Simulation summary

* MnP-type iron monophosphide in Pnma, no. 62, applied [010]–[001] shear of +3.38%: DFT (r2SCAN) (remark: doubtful) electronic DOS in a window of about ±0.2 eV centered on the Fermi energy 0.102 states/eV per atom
* h-Al2Ti, biaxially strained by -1.5% in the (001) plane: DFT-PBEsol electronic DOS in a window of about ±0.2 eV centered on the Fermi energy 0.416 states/eV per atom, energy relative to the unstrained structure 5.435 meV per atom, mean in-plane stress σ∥ (positive = tensile) -3.646 GPa
* L12 FeNi3: DFT (LDA) electronic DOS in a window of about ±0.2 eV centered on the Fermi energy 0.772 states/eV per atom, spin polarization ratio near the Fermi energy -58.43 %, largest local spin magnetic moment μ_spin 2.718 μ_B [experiment: ordered moment = 2.97 μB (for Fe, neutron diffraction)]
* IrPtSi4Ti2 in Pm, no. 6: r2SCAN+rVV10 electronic DOS in a window of about ±0.2 eV centered on the Fermi energy 0.414 states/eV per atom
* TiMo3 in Cmmm, on the lattice of WMo3: DFT-PBE electronic DOS in a window of about ±0.2 eV centered on the Fermi energy 0.883 states/eV per atom, ⟨vF⟩ 4.409 10⁵ m/s
* BiFe2O6Ru in R3, no. 146: WC electronic DOS in a window of about ±0.2 eV centered on the Fermi energy 0.513 states/eV per atom, spin polarization ratio near the Fermi energy -89.24 %, largest local spin magnetic moment μ_spin 3.430 μ_B
* GeTa in P63/mmc, no. 194: DFT-PBE electronic DOS in a window of about ±0.2 eV centered on the Fermi energy 0.839 states/eV per atom, ⟨vF⟩ 3.908 10⁵ m/s
* TiNbCP in R3m: DFT-PBE electronic DOS in a window of about ±0.2 eV centered on the Fermi energy 0.369 states/eV per atom, ⟨vF⟩ 3.379 10⁵ m/s
* InLi2Pb in Fm-3m, no. 225: DFT-PBE (remark: doubtful: the k-mesh, or the interpolation on it, may be too coarse) electronic DOS in a window of about ±0.2 eV centered on the Fermi energy 0.349 states/eV per atom, ⟨vF⟩ 11.41 10⁵ m/s
* C2MoSi in P3m1, no. 156, ε_biax = +1.5% in the (0001) plane, all other strains zero: DFT-PBE electronic DOS in a window of about ±0.2 eV centered on the Fermi energy 0.461 states/eV per atom, energy relative to the unstrained structure 7.376 meV per atom, mean in-plane stress σ∥ (positive = tensile) 6.662 GPa
* Cd2LiPt in Fm-3m, no. 225: DFT-PBEsol electronic DOS in a window of about ±0.2 eV centered on the Fermi energy 0.316 states/eV per atom, ⟨vF⟩ 10.59 10⁵ m/s, G_VRH 27.73 GPa, VRH-averaged elastic modulus E 76.21 GPa, elastic stiffness constant C11 110.0 GPa, elastic stiffness constant C12 96.50 GPa
* AuRbTe2 in P63/mmc, no. 194: DFT-PBEsol electronic DOS in a window of about ±0.2 eV centered on the Fermi energy 1.018 states/eV per atom
* LaMn2Si2 in I4/mmm, no. 139: DFT-PBE electronic DOS in a window of about ±0.2 eV centered on the Fermi energy 0.616 states/eV per atom, spin polarization ratio near the Fermi energy -14.24 %, largest local spin magnetic moment μ_spin 1.936 μ_B, orientationally averaged unscreened plasma frequency 3.257 eV, unscreened plasma energy in the basal plane 2.627 eV, intraband plasma frequency ωp (E ∥ c) 4.244 eV [experiment: ordered moment = 2.74 μB (for Mn, 4.2 K, neutron powder diffraction)]
* cubic magnesium stannide: DFT-PBE (remark: doubtful) electronic DOS in a window of about ±0.2 eV centered on the Fermi energy 0.099 states/eV per atom
* fluorite-type cobalt disilicide in Fm-3m, no. 225, biaxially strained by -4.5% in the (001) plane: DFT (r2SCAN) electronic DOS in a window of about ±0.2 eV centered on the Fermi energy 0.326 states/eV per atom, ⟨vF⟩ 7.408 10⁵ m/s, energy relative to the unstrained structure 39.51 meV per atom, mean in-plane stress σ∥ (positive = tensile) -11.10 GPa
* β-cobalt, face-centered cubic starting structure: DFT-PBEsol electronic DOS in a window of about ±0.2 eV centered on the Fermi energy 1.125 states/eV per atom, ⟨vF⟩ 3.856 10⁵ m/s, spin polarization ratio near the Fermi energy -73.22 %, largest local spin magnetic moment μ_spin 1.707 μ_B, structural energy difference ΔE relative to the bcc phase -95.76 meV per atom [experiment: Co (cubic close-packed (fcc), nanocrystalline, Fm-3m): ordered moment = 1.8 μB (film, 21.6 nm, for Co, 300 K, SQUID magnetometry)]
* hcp nickel in P63/mmc, no. 194, at 4.5 GPa: DFT (r2SCAN) electronic DOS in a window of about ±0.2 eV centered on the Fermi energy 1.539 states/eV per atom, ⟨vF⟩ 2.536 10⁵ m/s, spin polarization ratio near the Fermi energy -81.34 %, largest local spin magnetic moment μ_spin 0.739 μ_B [experiment: Ni (Fm-3m) at ambient pressure: ordered moment = 0.62 μB (for Ni, neutron scattering)]
* C3Ti2Zr in I4/mmm, no. 139, keeping the Ti2VC3 lattice: SCAN electronic DOS in a window of about ±0.2 eV centered on the Fermi energy 0.109 states/eV per atom
* T′-La2CuO4 in I4/mmm, at 2 GPa: revPBE (remark: doubtful) electronic DOS in a window of about ±0.2 eV centered on the Fermi energy 0.153 states/eV per atom
* Heusler Co2GeMn: revPBE electronic DOS in a window of about ±0.2 eV centered on the Fermi energy 0.312 states/eV per atom, ⟨vF⟩ 5.178 10⁵ m/s, spin polarization ratio near the Fermi energy 98.42 %, largest local spin magnetic moment μ_spin 2.966 μ_B [experiment: ordered moment = 3.25 μB (for Mn, XMCD)]
* Mg6As3Bi in R-3m, -1.5% biaxial strain in the (0001) plane: DFT-PBE electronic DOS in a window of about ±0.2 eV centered on the Fermi energy 0.092 states/eV per atom
* Hf6WGa2 in P-62m: DFT-PBEsol electronic DOS in a window of about ±0.2 eV centered on the Fermi energy 0.705 states/eV per atom
* RhRu3 in P-6m2, no. 187: DFT-PBEsol (remark: doubtful) electronic DOS in a window of about ±0.2 eV centered on the Fermi energy 0.832 states/eV per atom, ⟨vF⟩ 5.440 10⁵ m/s, orientationally averaged unscreened plasma frequency 7.514 eV, unscreened plasma energy in the basal plane 8.038 eV, intraband plasma frequency ωp (E ∥ c) 6.339 eV, (ρλ)_ab 4.857 10⁻¹⁶ Ω m²
* AgAuInPd in F-43m, no. 216, biaxially strained by +0.75% in the (111) plane: DFT-PBE electronic DOS in a window of about ±0.2 eV centered on the Fermi energy 0.309 states/eV per atom, ⟨vF⟩ 11.94 10⁵ m/s
* BrIn2Ni3P in R3m, no. 160, biaxially strained by -1% in the (0001) plane: DFT-PBEsol electronic DOS in a window of about ±0.2 eV centered on the Fermi energy 0.467 states/eV per atom, energy relative to the unstrained structure 1.742 meV per atom, mean in-plane stress σ∥ (positive = tensile) -1.581 GPa
* Al2CoRu in Fm-3m, no. 225, at 5 GPa: DFT-PBE electronic DOS in a window of about ±0.2 eV centered on the Fermi energy 0.494 states/eV per atom, ⟨vF⟩ 4.824 10⁵ m/s
* Li4In2GaAs in R-3m, +1.6% uniaxial strain along [11-20]: AM05 electronic DOS in a window of about ±0.2 eV centered on the Fermi energy 0.286 states/eV per atom
* GeNi6Si2 in P-6, no. 174, at 10 GPa: DFT-PBEsol electronic DOS in a window of about ±0.2 eV centered on the Fermi energy 0.381 states/eV per atom
* PtRu in R-3m, no. 166, biaxially strained by +0.5% in the (0001) plane: TPSS electronic DOS in a window of about ±0.2 eV centered on the Fermi energy 1.409 states/eV per atom, ⟨vF⟩ 4.379 10⁵ m/s, energy relative to the unstrained structure 1.302 meV per atom, mean in-plane stress σ∥ (positive = tensile) 3.040 GPa
* CMoNTi3 in Imm2, no. 44, uniaxial strain ε = +3% along [010]: DFT (r2SCAN) electronic DOS in a window of about ±0.2 eV centered on the Fermi energy 0.426 states/eV per atom, energy relative to the unstrained structure 11.11 meV per atom, tension-positive uniaxial stress 8.862 GPa
* IrNi2PdSi4 in Pm, no. 6, biaxially strained by +2% in the (010) plane: DFT-PBE electronic DOS in a window of about ±0.2 eV centered on the Fermi energy 0.292 states/eV per atom
* S2Se2SnV in P-6m2, no. 187: DFT-PBEsol electronic DOS in a window of about ±0.2 eV centered on the Fermi energy 0.582 states/eV per atom